Simulation summary

According to DFT (PBEsol), KLuSe2 (P-3m1, No. 164) ((10-10) in-plane biaxial strain of +2%) has a static dielectric constant ε0 of 14.
At the DFT (PBEsol) level, B2 RhAl (Pm-3m) (+1% uniaxial strain along [110]) shows a volume of 13 Å3/atom.
According to GFN1-xTB (tight binding), PbSi7C8 (P-4m2, No. 115) has an average electron effective mass of 0.50 m0.
At the HSE06 hybrid DFT level, AuAl (P-6m2, No. 187) shows a DOS within ~0.2 eV of EF of 0.241 states/eV per atom and a mean Fermi velocity ⟨vF⟩ of 13.28 10⁵ m/s.
At the r²SCAN0 level, stannite-type Cu2HgSnTe4 shows a calculated direct band gap of 1.090 eV.
According to PET-OMat-S+D3(BJ) (machine-learned potential), Sr3Mg3N2Sb2 (Fmmm, No. 69) has a Debye temperature derived from elastic moduli of 367.3 K.
At the AM05 level, Ru3Al (Fm-3m, No. 225) (with the lattice vectors of Fe3Al) shows a DOS within ~0.2 eV of EF of 0.911 states/eV per atom and a mean Fermi velocity ⟨vF⟩ of 2.369 10⁵ m/s.
According to PET-OMat-S (machine-learned potential), RbInGeBr6 (P312, No. 149) has an elastic stiffness coefficient c44 of 4.25 GPa, a Voigt-Reuss-Hill Poisson ratio ν_VRH of 0.340, a longitudinal sound speed in the polycrystalline material of 2.155 km s⁻¹, a polycrystalline transverse sound velocity of 1.062 km s⁻¹ and a Debye temperature derived from elastic moduli of 104.8 K.
At the MACE-MPA-0 (machine-learned potential) level, TiCu2Ir (Pmm2) shows an E_form of -0.3 eV atom⁻¹.
At the BLYP level, CsTlIn2Br4 (P2/m) (remark: doubtful) shows an average electron effective mass of 0.46 m0.
At the DD-RSH-CAM+SOC level, Cs4BeAs2 (R-3m) shows a calculated direct band gap of 2.303 eV.
At the r2SCAN meta-GGA level, TiPd7 (I4/mmm) (-1.2% biaxial strain in the (100) plane) shows a volume of 15 Å3/atom.
According to vdW-DF-cx, GaAl2P2Sb (I-4m2) (-3.6% uniaxial strain along [001]) has a volume of 23 Å3/atom.
According to r²SCAN+D3(BJ), K2ThIBr5 (Cm, No. 8) has a volume of 41 Å3/atom.
At the HSE06 hybrid DFT level, Ni7Al (I4/mmm, No. 139) shows a magnetic moment per atom of 0.6 Bohr magnetons per atom.
According to PET-OMat-S (machine-learned potential), Ba3STe2 (I4/mmm, No. 139) has a bulk modulus K of 30 GPa.
At the rVV10 level, InAlPAs (Pmm2, No. 25) shows a volume of 25 Å3/atom.
At the DFT (PBEsol) level, CsVCl6 (R-3, No. 148) shows a calculated direct band gap of 1.042 eV.
According to PET-OMat-S (machine-learned potential), SrCaGe2TeS3 (Pm, No. 6) (remark: without LO-TO splitting) has a highest Γ-point phonon frequency of 266 cm⁻¹.
According to AM05, Sc2RuPd (P4/mmm, No. 123) (with the lattice vectors of Sc2RuNi) (remark: doubtful) has a mean Fermi velocity ⟨vF⟩ of 4.777 10⁵ m/s.
According to r2SCAN meta-GGA, Sr2YAgSe4 (P2/m, No. 10) has a lattice parameter a of 7.333 Å, a length of lattice vector b of 4.276 Å, a lattice constant c of 7.411 Å, a crystal density of 5.224 g cm⁻³, an average distance from each atom to its closest neighbor of 2.947 Å and a lattice angle β of the conventional cell of 109.8 degrees.
According to r2SCAN meta-GGA, L12 CrPd3 (Pm-3m) (remark: not the ground state) has a crystal density of 10.46 g cm⁻³, an average distance from each atom to its closest neighbor of 2.752 Å, a lattice parameter a of 3.891 Å and a mean distance between the chromium site and the 12 closest atoms of 2.752 Å.
According to DFT (PBEsol), Mg3Ir2RhSn3 (P-62m, No. 189) has an elastic stiffness coefficient c33 of 123.1 GPa, an elastic stiffness coefficient c44 of 59.11 GPa, a Voigt-Reuss-Hill Poisson ratio ν_VRH of 0.314, a longitudinal sound speed in the polycrystalline material of 4.437 km s⁻¹, a polycrystalline transverse sound velocity of 2.310 km s⁻¹ and a Debye temperature derived from elastic moduli of 295.5 K.
At the PBEsol on HSE06 bands with spin–orbit coupling level, KNa2Sb (R3m, No. 160) shows a directionally averaged electron mobility at 300 K of 424.8 cm2/V·s, an electron mobility in the ab plane at 300 K of 445.6 cm2/V·s, a c-axis component of the electron mobility tensor at 300 K of 383.1 cm2/V·s, a μp at 300 K (isotropic average) of 27.91 cm2/V·s, a 300 K ab-plane hole mobility μh of 41.07 cm2/V·s and a μh along c at 300 K of 1.580 cm2/V·s.
According to PET-OMAD-S (machine-learned potential), Ba3Se2Te (P-3m1, No. 164) has a G_VRH of 19.28 GPa, a Hill Young's modulus EH of 48.90 GPa, an elastic stiffness coefficient c11 of 59.14 GPa, an elastic stiffness coefficient c12 of 19.84 GPa, an elastic stiffness coefficient c13 of 26.75 GPa and an elastic stiffness coefficient c33 of 51.55 GPa.
According to r2SCAN meta-GGA, CdMg3O4 (R-3m) has a frequency of the lowest Γ-point optical mode (negative values denote imaginary frequencies) of 112.4 cm⁻¹.
According to HSE06 hybrid DFT, CaIrGa3 (I4mm, No. 107) has a DOS within ~0.2 eV of EF of 0.410 states/eV per atom.
According to LAK, Bi4SSeTe4 (Pm) has a calculated electronic band gap of 1.1 eV.
According to DFT (PBEsol), BeMgCd2Te4 (Cm) has an E_form of -0.4 eV atom⁻¹.
At the r2SCAN meta-GGA level, SnO2 (Cc) (remark: without LO-TO splitting) shows a highest Γ-point phonon frequency of 885 cm⁻¹. Experimentally, SnO2 (rutile (cassiterite), P42/mnm) has a highest zone-centre phonon of 773 cm⁻¹ (Raman).
At the HSE06 hybrid DFT level, Nb3Mo2 (Fmmm) shows a volume of 17 Å3/atom.
At the DFT (PBEsol) level, Ni5PdSn2 (I4/mmm, No. 139) shows an E_form of -0.3 eV atom⁻¹.